DFT results

- Sr2PoS [P4/mmm]: HSE calculated band gap 2.57 eV
- CdHg2Se2Te [Cmc21], (100) surface, 6.6 Å film: r²SCAN surface energy 0.16 J m⁻²
- RhPtGe2 [Pmn2_1], (0 1 0) face, 11.1 Å thick layer: rev-vdW-DF2 vacuum work function 4.86 eV
- Ti3Ru [Fm-3m], (1 1 0) face, 6.6 Å thick layer: PBEsol+DMFT calculated band gap 0.00 eV
- CaMg6VO8 [P4/mmm], neutral v_O center (next to 5 Mg and 1 V), periodic cell with 32 atoms: HSE (remark: doubtful) calculated largest Eg near the Fermi energy 2.778 eV
- Ca3AuIn3Ge2 [P-62m]: GGA-PBEsol density of electronic states g(E) within roughly 0.4 eV on either side of the Fermi level 0.234 states/eV per atom
- KTaN2 [I-42d], O substituting for N, 1 in 16: GGA-PBEsol substitution energy E_sub -1.29 eV
- MgNiO3 [Pnma], (100) surface, 5.1 Å film: AM05 (remark: doubtful: it includes the strain energy of another functional's geometry) surface energy 1.28 J m⁻²
- MnPd3Ga2 [P4/mmm], (110) surface, 6.6 Å film: r²SCAN average nearest-neighbor distance 2.599 Å, slab thickness between the outermost nuclei 4.730 Å, minimum interatomic distance 2.516 Å
- TiMnCoGe [F-43m]: rev-vdW-DF2 (remark: doubtful: the gap is so narrow that the bands may be crossed or inverted) calculated band gap 0.11 eV
- Hg2Sb2O7 [Fd-3m], neutral V_Hg center, relative to the pure elements, supercell of 44 atoms: PET-OMat-S+D3(BJ) (machine-learned potential) defect formation enthalpy ΔHf 3.46 eV
- Sc3Zn4Al2 [C2/m]: GGA-PBEsol (remark: without LO-TO splitting) highest-frequency Γ mode without LO–TO splitting 327 1/cm
- Pt5Al3 [Pbam]: optB86b-vdW density of electronic states g(E) within roughly 0.4 eV on either side of the Fermi level 0.293 states/eV per atom
- Na2TlPO4 [I-42m]: HISS+SOC calculated minimum direct energy gap 5.008 eV
- Ba3Ti2InO9 [P-3m1], neutral Ti_i center, periodic cell with 30 atoms: r²SCAN density of electronic states g(E) within roughly 0.4 eV on either side of the Fermi level 0.021 states/eV per atom, M_tot per cell 0.000 μ_B, highest spin moment of any atom 0.000 μ_B
- Ba2ScP2 [C2/c], neutral N interstitial, 30-atom cell, from the pure elements: r2SCAN+SOC (remark: doubtful: it includes the strain energy of another functional's geometry) defect formation enthalpy ΔHf -1.10 eV
- HgZn3Te4 [Pmm2]: WC hole effective mass (harmonic mean over directions) 0.133 m0
- SnGe4Si9 [R3m], neutral H_i center, periodic cell with 42 atoms: TM density of electronic states g(E) within roughly 0.4 eV on either side of the Fermi level 0.094 states/eV per atom
- Sc2Mn3Zn2Cd2 [Fmm2]: r²SCAN volume 15.6 Å3/atom
- Ni5In [Cmmm], (100) surface, 5.5 Å film: LDA (remark: doubtful: it includes the strain energy of another functional's geometry) surface energy 2.33 J m⁻²
- HfTa7C8 [P2/m], neutral Ta vacancy (site 2 of 5), 32-atom cell, from the pure elements: GGA-PBEsol defect formation enthalpy ΔHf 4.67 eV
- Sc3CoIn3Ge2 [P31m], Al substituting for Ge, 1 in 6: r²SCAN lattice parameter a 7.048 Å, unit-cell edge length c 4.035 Å, average nearest-neighbor distance at the 9-coordinate dopant site 2.876 Å, change in average atomic volume 0.463 %
- BeTe [F-43m], Fe substituting for Be, 1 in 16: GGA-PBEsol (remark: doubtful) calculated largest Eg near the Fermi energy 0.631 eV [measured: undoped BeTe (zincblende, F-43m): band gap 2.7 eV]
- NbS2, Se substituting for S in a sheet, 1 in 24: GGA-PBEsol density of electronic states g(E) within roughly 0.4 eV on either side of the Fermi level 0.498 states/eV per atom